compound & symmetry & system & measured & theory & remark & result \\
\hline
orthorhombic Ga$_2$HgZnBa & No. 44 & - & - & HSE12s & - & average volume per atom 24.2 Å³ per atom \\
trigonal TiCuInCl$_6$ & No. 149 & - & - & PBEsol0 & doubtful & calculated smallest valence-to-conduction band gap at the same k-point 1.841 eV \\
rhombohedral Cr$_3$Se$_4$ & No. 148 & - & - & DFT-PBEsol & - & average volume per atom 17.7 Å³ per atom \\
tetragonal LuY$_4$Sb$_5$ & No. 87 & - & - & DFT-r2SCAN & - & average volume per atom 29.6 Å³ per atom \\
tetragonal NiFe$_2$P & No. 82 & - & - & DFT-PBE & - & magnetization M 0.94 μ_B/atom \\
tetragonal SnCoLaN & No. 129 & - & - & DFT-PBEsol & - & magnetization M 0.08 μ_B/atom \\
tetragonal strontium nickel tungstate & - & +2% uniaxial strain along [001], other dimensions held & Sr2NiWO6 (I4/m): ordered moment 1.9 μB (for Ni, give or take 0.2, at 1.5 K, by neutron diffraction, on a powder) & mBJ & - & orientationally averaged effective hole mass (harmonic average) 0.830 m0; max. atomic spin moment m$_s$ 1.808 μ_B \\
SiSn & I-4 & -1.6% biaxial strain in the (001) plane & - & SevenNet-l3i5 (machine-learned potential) & - & energy relative to the unstrained structure 3.462 meV atom⁻¹; avg. in-plane stress (+ = tension) -1.274 GPa \\
tetragonal ordered Sn$_{0.8}$Ge$_{0.2}$Te & No. 139 & +1.5% uniaxial strain along [001] & - & DFT-r2SCAN & - & energy relative to the unstrained structure 2.463 meV atom⁻¹; uniaxial stress (+ tensile, − compressive) 1.690 GPa \\
monoclinic AlIn$_2$TeSe$_2$ & No. 8 & - & - & rev-vdW-DF2 & - & average volume per atom 30.3 Å³ per atom \\
tetragonal CuSrO$_2$ & - & at 4 GPa & CuSrO2 (Cmcm) at ambient pressure: density 5.32 g/cm³ (single crystal, X-ray density); CuSrO2 (P4/mmm): a = 3.925 Å (synthesised at high pressure and temperature) & DFT-r2SCAN & - & a 3.878 Å; unit cell dimension c 3.390 Å; crystallographic density D$_x$ 5.966 g/cc; ⟨d$_{NN}$⟩ 2.098 Å; min. O–1NN distance 1.939 Å; longest center-to-vertex distance in the O coordination polyhedron 1.939 Å \\
hexagonal trilithium nitride & No. 191 & - & - & DFT-PBEsol & - & calculated smallest valence-to-conduction band gap at the same k-point 1.295 eV \\
cubic Cd$_2$AgSc & No. 225 & - & - & DFT-PBEsol & - & C$_{44}$ 63.11 GPa; ν$_{VRH}$ 0.353 \\
tetragonal Mo$_4$V$_3$ & No. 139 & +1.5% biaxial strain in the (110) plane, other dimensions held & - & DFT-PBEsol & - & calculated bandgap energy 0.00 eV \\
tetragonal TaPbNO$_2$ & No. 123 & - & - & DFT-r2SCAN & - & crystallographic density D$_x$ 10.79 g/cc; ⟨d$_{NN}$⟩ 2.188 Å; a 4.019 Å; unit cell dimension c 4.139 Å; mean Pb-site bond distance (CN = 12) 2.870 Å \\
rhombohedral B$_5$AlN$_4$P$_2$ & No. 146 & +1% biaxial strain in the (0001) plane & - & PET-MAD-S 1.6 (machine-learned potential) & - & average volume per atom 9.1 Å³ per atom \\
tetragonal La$_2$Ba$_2$O$_5$ & No. 123 & - & - & DFT (LDA) & - & electron effective mass 0.41 m0 \\
AgBi3S5 & C2/m & +3% biaxial strain in the (100) plane, other dimensions held & - & PET-MAD-S 1.6 (machine-learned potential) & - & energy relative to the unstrained structure 12.56 meV atom⁻¹; avg. in-plane stress (+ = tension) 2.487 GPa \\
anti-CdCl2-type cesium monoxide & - & +3% biaxial strain in the (0001) plane, other dimensions held & unstrained Cs2O (R-3m): band gap 2.0 eV & PBE0@PBE & - & calculated bandgap energy 2.78 eV \\
Ta2Re4Mo & C2/m & - & - & PBEsol+DMFT & - & largest persistent d-electron local moment in the paramagnet 0.027 μ_B; largest instantaneous d-shell magnetic moment 1.719 μ_B; effective mass enhancement 1.016 \\
CaB2Te4 & I4/m & - & - & DFT-PBEsol & doubtful: the gap is so narrow that the bands may be inverted & electron effective mass 0.45 m0 \\
Pt7Ge & Fm-3m & -1% uniaxial strain along [110] & - & DFT-r2SCAN & - & calculated bandgap energy 0.00 eV \\
Ce2FeGe4 & Amm2 & +2% uniaxial strain along [100] & - & GAM & - & magnetization M 0.46 μ_B/atom \\
SrWNiAs2 & I-4m2 & - & - & MACE-MPA-0 (machine-learned potential) & - & lowest optical phonon frequency at Γ (imaginary shown as negative) 63.56 cm^-1 \\